Calculated properties

Q: What does PBEsol give for Ni2AuIn intermetallic (P4/mmm, tetragonal) (remark: doubtful)?
A: The avg. Fermi velocity v_F is 3.692 10⁵ m/s.

Q: What does PBEsol give for magnesium germanium nitride (I-42d, tetragonal) (biaxial ε_∥ = -2.4%, (110) plane)?
A: The elastic strain energy is 11.83 meV per atom and the ⟨σ_∥⟩ (tension positive) is -6.596 GPa.

Task: estimate the HSE06 result for CaNiSiGe2 (I4mm, tetragonal) (lattice parameters set to CaPtSiGe2 values).
Answer: electronic density of states near the Fermi level (within about 0.2 eV) 0.309 states/eV per atom

Task: estimate the r2SCAN result for beta′-molybdenum trioxide (biaxial ε_∥ = -1%, (001) plane).
Answer: computed E_gap 2.10 eV
In the lab, unstrained MoO3 (orthorhombic layered, Pnma) shows a band gap of 3.0 eV.

Q: What does BLYP+SOC give for AcSCl (F-43m, cubic) (biaxial ε_∥ = +1%, (111) plane)?
A: The minimum optical phonon frequency ω_min at the Γ point (imaginary modes negative) is 126.9 1/cm.

Q: What does PBEsol give for CoGaAl2 (Cmcm)?
A: The average volume per atom is 13.8 Å^3/atom.

Task: estimate the AM05 result for SrNiH6 (R-3m).
Answer: hole eff. mass (directional harmonic avg.) 0.530 m_e, Hill shear modulus 23.95 GPa, Young's modulus E in the Hill approximation 59.29 GPa, single-crystal elastic constant C11 77.61 GPa and single-crystal elastic constant C12 18.02 GPa

Task: estimate the PET-OMat-S (machine-learned potential) result for Ta4WMo (Amm2).
Answer: average volume per atom 17.4 Å^3/atom

Q: What does SevenNet-0+D3(BJ) (machine-learned potential) give for La4TeSe3Cl4 (Fmm2, orthorhombic)?
A: The formation energy per atom is -2.17 eV per atom.

Q: What does rMS-RPBEl give for B2PAs (P-4m2) (-1.2% uniaxial strain along [100])?
A: The average volume per atom is 12.7 Å^3/atom.

Task: estimate the PBEsol result for CaAuZn3 intermetallic (I4mm, tetragonal).
Answer: electronic density of states near the Fermi level (within about 0.2 eV) 0.452 states/eV per atom

Task: estimate the LDA result for 3R-MoSSe (R3m).
Answer: computed lowest direct bandgap 1.696 eV

Task: estimate the HISS result for Zr3Pt4As4 (zirconium platinum arsenide) (I-42m, tetragonal).
Answer: CBM effective mass 0.32 m_e

Q: What does LMBJ give for Mg2S3O (P21, monoclinic)?
A: The computed E_gap is 2.94 eV.

Task: estimate the MACE-MPA-0 (machine-learned potential) result for In2Au2Ag (P-3m1).
Answer: incompressibility 64 GPa

Q: What does r2SCAN give for Sc2AgGa intermetallic (Fm-3m, cubic)?
A: The minimum optical phonon frequency ω_min at the Γ point (imaginary modes negative) is 86.71 1/cm.